Calculations on monoclinic SrC2 (-2% [001] uniaxial strain) with optB88-vdW yield a volume per atom of 19 Å3/atom. In experiments on unstrained SrC2 (C2/c), the volume is 19.25 Å³/atom (diffraction).
With DFT-PBE, we obtain for Ga2BiLaO6 (R3) a volume per atom of 12 Å3/atom.
With r2SCAN+D3(BJ), we obtain for Se (Pm-3m) a crystal density of 5.995 g/cm³, a mean nearest-neighbor separation of 2.797 angstrom, a lattice constant a of 2.797 angstrom and a shortest distance between selenium and a neighbouring atom of 2.797 angstrom. Experimentally, Se (P3121) has a density of 4.82 g/cm³ (298 K).
With DFT-PBE, we obtain for Sn2SSe (R-3m) (ε_biax = -2% in the (10-10) plane) a strain-induced change in total energy of 5.660 meV per atom and a mean in-plane stress σ∥ (positive = tensile) of -1.613 GPa.
With DFT-r2SCAN, we obtain for TiCa3CAs2 (P-6m2) (under 2 GPa pressure) (remark: not the ground state) a computed band-gap energy of 0.0 eV.
Calculations on HfSSe (P3m1) (ε_biax = +2% in the (0001) plane) with MS2 yield a computed band-gap energy of 0.9 eV.
Calculations on TaTiS2Se2 (P-6m2) with DFT-r2SCAN yield a DOS near EF (about ±0.2 eV) of 0.423 states/eV per atom.
With PET-OMAD-S (machine-learned potential), we obtain for Y2ScAlN4 (P2/m) a formation energy from the elements of -1.6 eV per atom.
Calculations on PtVTe4 (C2/m) with PBE+D3(BJ) yield a DOS near EF (about ±0.2 eV) of 0.543 states/eV per atom, a spin polarisation in the vicinity of the Fermi level of 43.59 % and a maximum spin magnetic moment on a single atom of 1.442 μ_B.
Calculations on moschelite (HgI) (I4/mmm) with DFT (LDA) yield an electron band mass of 0.19 mₑ.
Calculations on ZnSiP2 (P3m1) with rVV10 yield a volume per atom of 20 Å3/atom.
Calculations on WSSe (Pm) with PBE+D3(BJ) yield a wavenumber of the lowest-lying optical phonon at the Brillouin zone centre (negative if imaginary) of 27.11 cm^-1.
With PW91, we obtain for a freestanding sheet of BN (ε_biax = +0.8% in plane) a computed smallest direct gap of 4.620 eV.
Calculations on MnTlNaO4 (Cmcm) with DFT-r2SCAN yield a total magnetic moment per atom of 0.0 μB/atom.
With DFT-PBEsol, we obtain for NbBa2AlO6 (P4/mmm) a compression modulus of 169 GPa.
Calculations on CuAg3I4 (P-43m) (ε_biax = +0.8% in the (110) plane) with DFT-PBE yield an electron band mass of 0.17 mₑ.
Calculations on WSiAs (P4/nmm) with PET-OMAD-S (machine-learned potential) yield a formation energy from the elements of -0.2 eV per atom.
With DFT-PBEsol, we obtain for NbK3O8 (I-42m) (ε_biax = +2% in the (110) plane) (remark: doubtful) a hole effective mass (harmonic mean over directions) of 3.861 mₑ.
Calculations on cristobalite-type GeO2 (P4_12_12) (ε_biax = -0.8% in the (110) plane) with MACE-MPA-0 (machine-learned potential) yield a volume per atom of 16 Å3/atom. When unstrained GeO2 (P42/mnm) is measured, the volume is 9.26 Å³/atom (diffraction).
Calculations on Zn6S2Se3Te (P3m1) with DFT-PBEsol yield a volume per atom of 22 Å3/atom.
With optB88-vdW, we obtain for Sn3S2Se4 (C2/m) (ε_biax = +1.5% in the (100) plane) a volume per atom of 27 Å3/atom.
Calculations on AlLuSc2O6 (P-6m2) with r2SCAN0 yield a computed smallest direct gap of 6.364 eV.
Calculations on Hf2TiTaN4 (P2/m) with MACE-MPA-0 (machine-learned potential) (remark: without LO-TO splitting) yield a highest phonon wavenumber at q = 0 (without LO–TO splitting) of 506 cm^-1.
Calculations on CdSnO2 (Cm) (ε_biax = -1% in the (010) plane) with rev-vdW-DF2 yield a strain-induced change in total energy of 0.963 meV per atom and a mean in-plane stress σ∥ (positive = tensile) of -0.944 GPa.